We ran r2SCAN meta-GGA on BNi$_3$ (Pnma) and found that its occupied Ni d-state mismatch relative to copper is 0.93 eV.
We ran DFT (PBE) on BeO$_4$SiSr (P6$_3$) and found that its total magnetic moment per atom is 0.00 μB per atom.
When Hf$_6$PdSb (Pm$\bar{3}$) is calculated with r2SCAN meta-GGA, the formation energy per atom is -0.30 eV atom⁻¹.
When B$_7$Li$_5$O$_{14}$Rb$_2$ (Ama2) is calculated with r2SCAN meta-GGA, the mass density is 2.75 g/cm^3, the ΔE vs. competing phases is -1 meV per atom and the cohesive energy is 5.83 eV atom⁻¹.
We ran r2SCAN+U on Li$_2$MoNiO$_4$ (P2/c) and found that its mass density is 5.13 g/cm^3.
When H$_6$K$_2$Si (Fm$\bar{3}$m) is calculated with DFT (PBE), the V/N is 13.5 Å3/atom.
As measured, AlZr2 (phase not stated) has a density of 5.654 g/cm³ (X-ray density). We ran r2SCAN meta-GGA on AlZr$_2$ (I4/mmm) and found that its mass density is 5.51 g/cm^3, its ΔE vs. competing phases is 112 meV per atom, its cohesive energy is 5.28 eV atom⁻¹ and its DOS at the Fermi level is 0.49 per eV per atom.
We ran r2SCAN+U on F$_8$H$_2$Mn$_5$ (Pbcn) and found that its largest atomic magnetic moment is 4.22 μB, its saturation magnetic polarisation J$_s$ is 0.00 T and its energetic preference for ferromagnetism over the lowest-lying alternative ordering is -27 meV per magnetic atom.
When MnIn2GaO6 (P-6m2) is calculated with r2SCAN meta-GGA, the energetic preference for ferromagnetism over the lowest-lying alternative ordering is -73 meV per magnetic atom.
We ran r2SCAN meta-GGA on F$_6$KRu (R$\bar{3}$m) and found that its bulk modulus K is 22 GPa.
Experimentally, CrO2 (P42/mnm) has a volume of 9.50 Å³/atom (diffraction). When CrO$_2$ (I$\bar{4}$2d) is calculated with r2SCAN+U, the V/N is 16.7 Å3/atom.
When Ag$_2$BrI (P3m1) is calculated with r2SCAN+rVV10, the theoretical band gap is 1.43 eV.